First-principles data

crystal & space group & system & functional & remark & result & observed \\
\hline
face-centered cubic copper & - & (111)-oriented surface, 16.8 Å slab & MACE-MPA-0 (machine-learned potential) & - & surface energy 1.23 J/m² & Cu (Fm-3m): mean surface energy 1.7 J/m² (solid-vapor) \\
alpha-germanium selenide & Pnma, orthorhombic & sheet, 4-layer & rev-vdW-DF2 & doubtful & cleavage energy 0.45 J/m² & - \\
ScSn3 & P63/mmc, hexagonal & (0001)-oriented surface, 5.6 Å slab & vdW-DF-cx & doubtful & density of states within about 0.2 eV of the Fermi level 0.548 states/eV per atom & - \\
Hf2ZrTiS8 & C2/m & sheet, 1 layer & DFT (LDA) & - & theoretical band gap 0.48 eV & - \\
WS2 & P63/mmc & sheet, 2 layers & PBE+D3(BJ) & - & cleavage energy 0.58 J/m² & - \\
SrPtSb & P-6m2, hexagonal & +0.75% biaxial strain in the (0001) plane, indexed on the ordered cell & DFT (r2SCAN) & - & density of states within about 0.4 eV of the Fermi level 0.442 states/eV per atom & - \\
IrRhPd2 & C2/m, monoclinic & - & DFT (LDA) & - & density of states within about 0.2 eV of the Fermi level 1.448 states/eV per atom; mean Fermi velocity 3.443 10⁵ m/s & - \\
TiMoTe4 & P-6m2, hexagonal & - & rVV10 & - & lattice constant a 3.693 Å; lattice constant c 13.94 Å & - \\
GeSi4C & P3m1, trigonal & neutral germanium monovacancy, 24-atom simulation cell & revPBE & - & density of states within about 0.4 eV of the Fermi level 0.202 states/eV per atom & - \\
ordered Mg0.5Zn0.5O & R3m, rhombohedral & (11-20)-oriented surface, 9.8 Å slab & DFT (LDA) & - & electron affinity 4.19 eV & - \\
orthorhombic iron ditelluride & - & - & DFT (PBEsol) & - & formation energy -0.28 eV per atom & formation enthalpy -17.2 kcal/mol (298 K) \\
cubic gallium phosphide & - & (110)-oriented surface, 5.8 Å slab & DFT (r2SCAN) & - & electron affinity 5.02 eV & electron affinity 3.74 eV ((110) face, photoemission ionisation energy less the band gap) \\
CdHgZnTe3 & Imm2, orthorhombic & (100)-oriented surface, 9.0 Å slab & DFT (PBE) & - & theoretical band gap 1.17 eV & - \\
K4HgP2 & R-3m, rhombohedral & (11-20)-oriented surface, 8.4 Å slab & DFT (PBEsol) & - & surface energy 0.32 J/m² & - \\
ordered Sn0.5Si0.25Ge0.25Se2 & - & sheet & PET-OMAD-S (machine-learned potential) & - & formation energy -0.27 eV per atom & - \\
In2SeS & Pmn21 & (100) surface, 8.1 Å film & HSE06@PBE & - & electron affinity 4.25 eV & - \\
rock-salt cadmium sulfide & Fm-3m, cubic & neutral sulfur monovacancy, 32-atom host supercell, S-rich regime & DFT (PBE) & doubtful: it includes the strain energy of another functional's geometry & formation energy 2.34 eV & - \\
cristobalite-like boron phosphate & - & neutral phosphorus interstitial, 30 atoms per supercell, pure elements as reference & DFT (r2SCAN) & - & formation energy 5.41 eV & - \\
TaNb3AsP3 & Cm & - & PET-OMat-S (machine-learned potential) & without LO-TO splitting & highest zone-center phonon 405 cm⁻¹ & - \\
ordered W0.5Mo0.5InAs & C2/m, monoclinic & - & DFT (PBE) & - & density of states within about 0.2 eV of the Fermi level 0.715 states/eV per atom & - \\
silicon phosphide & - & sheet & DFT (PBE) & - & lattice constant a 3.535 Å; lattice constant b 20.55 Å; height between the outermost atoms 4.726 Å & - \\
Hf5C2N3 & C2/m, monoclinic & substitutional sulfur on the carbon site, substitution level 1/6 & DFT (PBE) & doubtful: it includes the strain energy of another functional's geometry & substitution energy 0.56 eV & - \\
titanium dioxide & P6222, hexagonal & substitutional nitrogen on the oxygen site, x_N = 16.7% & DFT (r2SCAN) & - & theoretical widest gap near the Fermi level 1.408 eV; theoretical gap between filled and empty levels 0.710 eV & undoped TiO2 (anatase, I41/amd): band gap 3.2 eV \\
Sn2SiGe3 & Cm, monoclinic & (010)-oriented surface, 4.2 Å slab, dangling bonds saturated with H & PBE+D3(BJ) & - & ionization energy 4.99 eV & - \\